DFT results

Ba<sub>2</sub>Co<sub>4</sub>La<sub>2</sub>O<sub>11</sub> (Pmmm, No. 47) | HSE06 | largest atomic moment 2.97 μB | magnetisation 0.00 T
LaSF (P4/nmm) | HSE06 | calculated least direct gap 2.41 eV; vs experiment: optical gap = 3.0 eV (tetragonal, PbFCl type, diffuse reflectance)
α-GeO<sub>8</sub>P<sub>2</sub>Sr | an optimally tuned hybrid with spin-orbit coupling | calculated band gap 8.5 eV
MgZn2-type DyRe<sub>2</sub> (0001) | r2SCAN (remark: on (0001), nearest to Re) | energy of CH4's fragments side by side in r2SCAN -0.96 eV
CdBeTe2 (Pna21) | HSE06 | calculated band gap 2.7 eV
AgAlS<sub>4</sub>Zn<sub>2</sub> (I-42m, No. 121) | r2SCAN | density 4.02 g/cm³ | energy above competing phases 13 meV/atom | cohesive energy 3.58 eV/atom
Mg<sub>2</sub>MnO<sub>8</sub>P<sub>2</sub> (P2<sub>1</sub>/c, No. 14) | r2SCAN+U | bulk modulus 76 GPa
Bi<sub>2</sub>OSrTi<sub>2</sub> (P4/mmm, No. 123) | r2SCAN+rVV10 | largest atomic moment 0.49 μB | magnetisation 0.00 T | size of the spin polarisation at Fermi level 0.00 % | lead of parallel spins over the best other order -23 meV per magnetic atom
MnO<sub>6</sub>Sr<sub>2</sub>Ti (Fm-3m, No. 225) | a learned potential, on slabs that it relaxed and DFT didn't | mean surface energy of the equilibrium shape, from slabs that a learned potential relaxed and DFT didn't 1.45 J/m² | share of the equilibrium shape on its main form of face, from slabs that a learned potential relaxed and DFT didn't 49 % | flatness of the equilibrium shape, from slabs that a learned potential relaxed and DFT didn't 1 | elongation of the equilibrium shape, from slabs that a learned potential relaxed and DFT didn't 1 | sphericity of the equilibrium shape, from slabs that a learned potential relaxed and DFT didn't 0.98
Gd<sub>2</sub>InPd<sub>2</sub> (1 0 0) (P4/mbm, No. 127) | r2SCAN | surface energy 1.3 J/m2
ordered Hg<sub>0.5</sub>Cd<sub>0.5</sub>Te (R3m, No. 160), Ca<sub>i</sub> defect | r2SCAN+rVV10 | change of the cell's net moment with one Ca atom added 0.00 μB
Bi<sub>2</sub>K<sub>2</sub>SY<sub>2</sub> (I4/mmm, No. 139) | r2SCAN+rVV10 | volume 35 Å³/atom
YVW2O8 (P2/c), (010) surface | r2SCAN+U | adsorption energy of H2O on a metal or metalloid ion -1.35 eV | adsorption energy of CO on a metal or metalloid ion -0.50 eV | adsorption energy of CO on a metal or metalloid ion less that of H2O 0.85 eV
TlPrTe4 (thallium praseodymium telluride) (P4/nbm) | r2SCAN | energy of formation -0.9 eV/atom
ErFeRu (Imma, No. 74) | r2SCAN | mean energy of a set of vacancies 2.41 eV
Na5P3O10·6H2O (P-1) | r2SCAN | net moment 0.0 μB/atom
LiBaSb (Pnma) | r2SCAN | volume 31 Å³/atom; vs experiment: LiBaSb (P63/mmc): volume = 31.22 Å³/atom (293 K, diffraction)
O<sub>6</sub>PbTeV (P-31c, No. 163) | r2SCAN+U | density 6.42 g/cm³ | energy above competing phases -3 meV/atom
Ag<sub>16</sub>AuCd<sub>7</sub>O<sub>32</sub>Si<sub>8</sub> (P1, No. 1) | r2SCAN | bulk modulus 81 GPa
titanium nitride fluoride (TiNF) (Pmmn, No. 59) | vdW-DF-cx | volume 12 Å³/atom
ZnGa2SiAs4 (I-42m) | the Wannier-Mott model (on r2SCAN's masses and permittivity) (remark: by the Wannier-Mott model) | calculated binding energy of the exciton that the optical gap counts 0.01 eV
Ba3Pb2O7 (I4/mmm) | r2SCAN | net moment 0.0 μB/atom
Fe<sub>3</sub>GeZr<sub>2</sub> (P6<sub>3</sub>/mmc, No. 194) | r2SCAN | elongation of the equilibrium shape 1 | flatness of the equilibrium shape 1.02 | share of the equilibrium shape on its main form of face 28 % | mean surface energy of the equilibrium shape 2.182 J/m² | formation energy of a 5 nm particle -0.138 eV per atom | sphericity of the equilibrium shape 0.98
SrLaAl3O7 (Cmm2) | DD-r2SCANH with spin-orbit coupling | excess of the least direct gap over the band gap by DD-r2SCANH 0.18 eV